formula, symmetry, system, functional, remark, result, observed
GeTe, -, "(11-20) film, about 8 Å thick, with Sn for the outermost Ge", rev-vdW-DF2, -, electron affinity 4.05 eV, -
ZrTa2C3, P-3m1, -, MACE-MPA-0 (machine-learned potential), -, volume 11.7 Å³ per atom, -
ordered CdTe₀.₇₅S₀.₂₅, "P4̄3m, #215", -, DFT-PBE, -, highest zone-centre vibration of the computed cell 221.0 cm⁻¹; energy of mixing from CdTe and CdS in the F-43m structure 26.12 meV/atom, -
GeSi₁₁, "P3m1, #156", -, DFT-PBE, -, lattice constant a 3.865 Å; lattice constant c 19.16 Å, -
RuRe, "P3m1, #156", -, DFT-PBEsol, -, density of states within about 0.4 eV of the Fermi level 0.753 states/eV per atom, -
ReMo₂S₅Se, "Cm, #8", "2D slab, 1 layer", PBE+D3(BJ), -, cleavage energy 0.59 J/m², -
InGa3SeS3, P3m1, "I substituting for Se, 1 in 4", PBE+D3(BJ), -, substitution energy 1.29 eV, -
SnZnS₂, "R3m, #160", "2D slab, 1 layer", rev-vdW-DF2, -, formation energy -0.50 eV per atom, -
ReMo₃S₈, "Imm2, #44", "neutral vacancy on the sulfur sublattice (site 4 of 4), 24-atom cell, from the pure elements", PBE+D3(BJ), -, formation energy 2.00 eV, -
TiNbSi2, Immm, "(010) surface, 6.7 Å film", DFT-PBEsol, -, work function 3.90 eV, -
CuRhF₈(100) slab, "Imm2, #44", 9.3 Å film, r2SCAN+rVV10, -, largest spin moment on one atom 1.670 μB, -
ordered In₀.₅Ga₀.₅S, -, 2D slab, hybrid DFT (HSE06), doubtful: it includes the strain energy of another functional's geometry, energy of mixing from GaS and InS as such sheets 14.40 meV/atom, -
Sn2GeSi, R3m, -, MACE-MPA-0 (machine-learned potential), -, elastic constant C44 20.95 GPa; Poisson's ratio (Hill average) 0.332; Vickers hardness (empirical estimate) 3.542 GPa; longitudinal speed of sound in a polycrystal 4.300 km/s; transverse speed of sound in a polycrystal 2.156 km/s; elastic Debye temperature 237.6 K, -
HgZn2S2Se, Imm2, "(100) surface, 7.9 Å film", PBE+D4, -, ionization potential 5.74 eV, -
AlScO₃, "R32, #155", -, DFT (LDA), -, volume 9.8 Å³ per atom, "AlScO3 (Pnma): volume 9.30 Å³/atom (283 K, diffraction)"
Al₂GaP₃(100) slab, "Imm2, #44", 3.9 Å film, DFT-PBEsol, -, mean distance to the nearest neighbour 2.288 Å; distance between the film's outermost nuclei 2.321 Å; shortest distance between two atoms 2.279 Å, -
YSc2In2N5, Cm, "Se substituting for N (next to 3 In and 3 Sc), 1 in 15", DFT-PBE, -, lattice constant a 11.10 Å; lattice constant b 3.356 Å; lattice constant c 8.222 Å; mean distance from the doped site to its 6 nearest neighbours 2.600 Å; change in volume per atom 4.913 %, -
Nb2C, P-3m1, "(10-10) surface, 10.8 Å film", DFT-PBEsol, -, work function 3.34 eV, -
PbTi2SnO6, P4mm, "F substituting for O (1-fold site), 16.7% F", DFT (r2SCAN), -, lattice constant a 5.570 Å; lattice constant c 4.280 Å; mean distance from the doped site to its nearest neighbour 2.049 Å, -
ordered AlP₀.₆As₀.₄(112̄0) slab, "R3m, #160", 7.9 Å film, DFT-PBE, -, mean distance to the nearest neighbour 2.371 Å; distance between the film's outermost nuclei 6.628 Å; shortest distance between two atoms 2.334 Å, -
WSe₂, -, 2D slab, DFT-PBE, -, electron affinity 3.56 eV, -
Zr₃C₂N, "P6₃22, #182", -, DFT-PBEsol, -, volume 12.4 Å³ per atom, -
PbSnSe₂, "P4/mmm, #123", -, DFT-PBEsol, -, volume 27.5 Å³ per atom, -
wurtzite CdS(101̄0) slab, -, 10.7 Å film, PBE+D3(BJ), -, ionization potential 6.04 eV, CdS (P63mc): ionisation energy 7.26 eV (photoemission)
InLiBr₂I₂, "P2/m, #10", -, DFT (LDA), -, theoretical band gap 1.24 eV, -
RhZr₂, "I4/mcm, #140", -, r2SCAN+SOC, -, density of states within about 0.2 eV of the Fermi level 1.285 states/eV per atom, -
CoNiSi2, Pmc21, "(010) surface, 11.5 Å film", DFT-PBEsol, -, mean distance to the nearest neighbour 2.235 Å; distance between the film's outermost nuclei 10.56 Å; shortest distance between two atoms 2.189 Å, -
PdIrGe, "P4/nmm, #129", "nickel replacing palladium, 1 in 8", DFT-PBEsol, -, density of states within about 0.4 eV of the Fermi level 0.705 states/eV per atom, -
Cr₅W₂, "C2/m, #12", -, SevenNet-0 (machine-learned potential), without LO-TO splitting, highest zone-center phonon frequency 248 cm⁻¹, -
SnZnO₃, "C2/m, #12", -, MACE-MPA-0 (machine-learned potential), -, shear modulus (Hill average) 34.93 GPa; Young's modulus (Hill average) 90.94 GPa; Poisson's ratio (Hill average) 0.302; longitudinal speed of sound in a polycrystal 4.748 km/s; transverse speed of sound in a polycrystal 2.529 km/s; elastic Debye temperature 348.1 K, -
ordered Ta₀.₅Nb₀.₅N(100) slab, "Imm2, #44", 7.4 Å film, DFT-PBE, -, surface energy 2.94 J/m², -
NaAuTe, P63/mmc, "(11-20) surface, 9.4 Å film", DFT (LDA), -, ionization potential 5.34 eV, -